Computed values

Hf3Ir2Cu intermetallic in P2/m by DFT (r2SCAN) -> atomic volume 17 Å³/atom
CuAl3 intermetallic in R-3m, (11-20)-oriented surface, 5.6 Å thick by DFT (r2SCAN) -> average nearest-neighbor distance ⟨dNN⟩ 2.576 Å, extent of the slab's atomic coordinates along the surface normal 4.194 Å, minimum interatomic distance 2.428 Å
WP2 in C2/m, (100) surface, 11.1 Å film by SCAN+rVV10 -> N(E) within ~0.2 eV of EF 0.396 states/eV per atom
SbAt3 in R-3 by rVV10 -> electron effective mass 0.29 m_e
MoCo3 intermetallic in Pmmn, (001)-oriented surface, 8.8 Å thick by DFT (PBEsol) -> E_surf 3.2 J m-2
V2Co2SiGe in P-4m2 by WC -> calculated band gap 0.6 eV
indium gallium aluminum phosphide (InGaAlP3) in Cmc21 by SevenNet-l3i5 (machine-learned potential) -> atomic volume 23 Å³/atom
cubic SrNiO3, Co-on-Ni substitution, 1 in every 8 substituted by hybrid DFT (HSE06) (remark: doubtful) -> N(E) within ~0.4 eV of EF 0.217 states/eV per atom, spin polarization near EF 84.24 %, net spin magnetisation per cell 5 Bohr magnetons, maximum spin magnetic moment on a single atom 3.186 Bohr magnetons
CdZnSSe(100) in Pmn21, 8.1 Å thick by HISS (remark: doubtful: it includes the strain energy of another functional's geometry) -> E_surf 0.4 J m-2
CdZn3Te4 in Cm, (010) surface, 4.4 Å film by DFT (PBEsol) -> E_surf 0.3 J m-2
EuHBr in P4/nmm, Na substituting for Eu, 25% Na by DFT (r2SCAN) -> calculated maximum bandgap in the neighbourhood of the Fermi energy 2.300 eV, calculated electronic gap between occupied and empty levels 0.000 eV
strontium tantalum oxide (Sr2Ta2O7) in Cmcm, K-on-Sr substitution (12-fold site), 1 in every 8 substituted by hybrid DFT (HSE06) -> calculated maximum bandgap in the neighbourhood of the Fermi energy 4.424 eV, calculated electronic gap between occupied and empty levels 0.000 eV; vs experimental value: undoped Sr2Ta2O7 (Cmcm): band gap = 4.6 eV
hafnium zirconium oxide (HfZr3O8) in I-42m, Ta-on-Zr substitution (site 2 of 2), 1 in every 12 substituted by DFT (PBEsol) (remark: doubtful: the moment doesn't fit the electron count, so bands are partly filled on this k-mesh) -> net spin magnetisation per cell 0.776 Bohr magnetons, maximum spin magnetic moment on a single atom 0.521 Bohr magnetons
tantalum niobium molybdenum phosphide (TaNbMoP3) in Amm2, (010)-oriented surface, 6.5 Å thick by DFT (r2SCAN) (remark: doubtful: the cells may differ in a second way, such as a distortion that only some of them made, so their differences needn't come from the stated change) -> N(E) within ~0.2 eV of EF 0.566 states/eV per atom
Li3Hg2In3Se8 in P-4 by HISS -> calculated band gap 2.2 eV
strontium silver selenide (SrAg5Se4) in Immm by DFT (PBEsol) -> lattice constant a 4.218 Å, cell parameter along the b axis 7.731 Å, length of lattice vector c 14.12 Å
zirconium titanium nitride (Zr3TiN4) in I4/mmm, (100)-oriented surface, 6.7 Å thick by hybrid DFT (HSE06) (remark: doubtful: it includes the strain energy of another functional's geometry) -> E_surf 1.4 J m-2
Mn3FeNi12 intermetallic in Cmmm, neutral Ni vacancy (site 4 of 5), 32-atom simulation cell by DFT (LDA) -> N(E) within ~0.4 eV of EF 1.050 states/eV per atom, spin polarization near EF -11.92 %, net spin magnetisation per cell 39.28 Bohr magnetons, maximum spin magnetic moment on a single atom 3.558 Bohr magnetons
Rh3Pt intermetallic in I4/mmm, (100)-oriented surface, 9.5 Å thick by r2SCAN+D3(BJ)-ATM -> E_surf 2.8 J m-2
VIr3 in P63/mmc, (0001) surface, 4.3 Å film by DFT (r2SCAN) -> calculated band gap 0.0 eV
barium zirconium oxide (BaZrO3) in I4/mcm, Li-on-Zr substitution, 1 in every 6 substituted by DFT (PBEsol) -> net spin magnetisation per cell 3 Bohr magnetons, maximum spin magnetic moment on a single atom 0.390 Bohr magnetons
Zr5Rh2Pt intermetallic in Fmmm, Fe-on-Rh substitution, 1 in every 8 substituted by DFT (r2SCAN) -> N(E) within ~0.4 eV of EF 1.000 states/eV per atom
Nb2Au intermetallic, (100) film, about 8 Å thick, with tungsten in place of the outermost niobium by AM05 (remark: doubtful: the average over energy may be far from the value at the Fermi level itself, and can even change the other way) -> N(E) within ~0.2 eV of EF 0.822 states/eV per atom
lanthanum iron iridium silicide (LaFeIrSi2) in I-4m2, (100)-oriented surface, 12.2 Å thick by DFT (PBEsol) -> magnetic moment 0.1 μB/atom
Zn8SeTe7 in P3m1, Al-on-Zn substitution (site 5 of 8), 1 in every 24 substituted by hybrid DFT (HSE06) (remark: doubtful: the k-mesh, or the interpolation on it, may be too coarse) -> calculated maximum bandgap in the neighbourhood of the Fermi energy 1.287 eV
MgAgZn2 intermetallic in I4/mmm by HSE12 -> N(E) within ~0.4 eV of EF 0.230 states/eV per atom
Nb3W3PtAl in R3 by hybrid DFT (HSE06) (remark: doubtful: it includes the strain energy of another functional's geometry) -> formation energy from the elements -0.2 eV/atom
YScN2 in I41/amd, (001) surface, 9.3 Å film by TASK -> EA 1.8 eV
ScVAsPO8 in Cm by DFT (PBEsol) -> atomic volume 12 Å³/atom
Mg3RhAg2 in P4/mmm, (101) surface, 9.1 Å film by WC -> N(E) within ~0.2 eV of EF 0.368 states/eV per atom
YLuO3 in R3c by SevenNet-0+D3(BJ) (machine-learned potential) -> bulk elastic modulus 148 GPa
Y2Au4ZnGa3 intermetallic in P-4m2, neutral Au vacancy (site 3 of 3), 30-atom simulation cell by DFT (PBEsol) -> N(E) within ~0.4 eV of EF 0.523 states/eV per atom